Benchmark for DyNi4As2 (P42/mnm)

### Lattice constant c
| source | value | notes |
|---|---|---|
| DFT-PBE | 3.78 Å | calculated |
| expt. | 3.76 Å | X-ray diffraction |

### Lattice constant a
| source | value | notes |
|---|---|---|
| DFT-PBE | 7.229 Å | calculated |
| expt. | 7.239 Å | X-ray diffraction |